Crystal & Space group & Case & Functional & Remark & Calculated band gap [eV] & lab value \\
\hline
orthorhombic Sm2S3 & Pnma, No. 62 & - & DFT-LDA & - & 0.00 & band gap = 1.71 eV (orthorhombic) \\
VSSe & P-6m2 & no spin & PBE+D3(BJ) & - & 0.00 & - \\
trigonal InGa3N4 & P3m1, No. 156 & - & GW (G0W0 from PBEsol) & - & 1.27 & InGa3N4 (alloy, P63mc): band gap = 2.55 eV (film, 105 nm, 295 K, optical transmission) \\
ScYAl4N6 & Cm & - & PBE0 & - & 4.63 & - \\
rhombohedral Hf4TiCN4 & R3m, No. 160 & - & GGA-PBE & - & 0.00 & - \\
tetragonal BaSrTi2O6 & P4/mmm, No. 123 & -1% axial strain in the [001] direction & GGA-PBE & - & 1.80 & Ba0.5Sr0.5TiO3 (alloy, Pm-3m): optical gap = 3.2 eV (film, spin-coated at 8000 rpm on Si, annealed at 850 C, Tauc plot from reflectance) \\
TaNbW2Se8 & P-6m2 & - & GGA-PBE & - & 0.00 & - \\
Mo3WSe8 & Imm2 & - & HSE06 hybrid DFT & - & 1.44 & - \\
monoclinic HfTi2O6 & C2, No. 5 & - & DFT-LDA & - & 3.77 & - \\
ZrTa4C5 & R-3m & +2.4% uniaxial strain along [0001], other dimensions held & GGA-PBEsol & - & 0.00 & - \\
inverse Heusler Mn2CoAl & F-43m, No. 216 & biaxial ε_∥ = +2.4%, (001) plane & PBE0 & doubtful & 0.00 & - \\
Ga2AsBi & P3m1 & +1% uniaxial strain along [1-100] & GGA-PBEsol & - & 0.00 & - \\
orthorhombic SiO2 & Fddd, No. 70 & - & GGA-PBE & - & 5.59 & SiO2 (phase not stated): band gap = 9.0 eV (300 K) \\
rhombohedral HfSi3O8 & R3m, No. 160 & - & GGA-PBEsol & - & 4.61 & - \\
KTlBr2 & P-3m1 & - & GW (G0W0 from LDA) & - & 4.94 & - \\
trigonal HgCdS2 & P3m1, No. 156 & - & DFT-LDA & doubtful: the gap is so narrow that the bands may be crossed or inverted & 0.05 & - \\
tetragonal BaSrZrSnO6 & P4_2/mmc, No. 131 & - & r2SCAN meta-GGA & - & 5.01 & - \\
orthorhombic Pb2RuTaO6 & Pmm2, No. 25 & - & r²SCAN+rVV10 & - & 0.00 & - \\
monoclinic InNbO2S2 & P2_1, No. 4 & biaxial ε_∥ = -1.6%, (001) plane & GGA-PBEsol & - & 1.48 & - \\
monoclinic TiRuO4 & P2_1/c, No. 14 & at 2.5 gigapascals & GGA-PBE & - & 0.00 & - \\
orthorhombic Mo2S3Te & Imm2, No. 44 & at 2 gigapascals & PBE+D3(BJ) & - & 0.38 & - \\
trigonal SnPtS4 & P3m1, No. 156 & - & PBE0 & - & 2.06 & - \\
rhombohedral CdGa2O4 & R3m, No. 160 & +4.5% shear, axes [1-100] and [0001] & HSE06@PBE & - & 2.99 & unstrained CdGa2O4 (Fd-3m): band gap = 3.5 eV (powder, diffuse reflectance) \\
rhombohedral SnHfO3 & R-3, No. 148 & biaxial ε_∥ = +3%, (0001) plane & DFT-LDA & - & 2.35 & - \\
CoNiGeSi & Pm & -1% biaxial strain in the (001) plane & LAK & - & 0.00 & - \\
monoclinic HfSnS2Se2 & C2, No. 5 & - & PW91 & - & 1.02 & - \\
MoO3 & - & two-dimensional structure & GLLB-SC & - & 3.26 & - \\
α-AlF3 & - & - & GW (G0W0 from PBE) & - & 12.54 & band gap = 11.0 eV (approximate value) \\
zinc-blende AlN & - & - & GW (G0W0 from LDA) & - & 4.85 & band gap = 5.34 eV (zincblende) \\
tetragonal MnFeSn4 & I422, No. 97 & - & GGA-PBEsol & - & 0.00 & - \\
orthorhombic CaTiO2Cl2 & Pmm2, No. 25 & - & vdW-DF-cx & - & 1.37 & - \\
Mo3Fe3AlGe & Pm & +1.6% biaxial strain in the (010) plane & GGA-PBEsol & - & 0.00 & - \\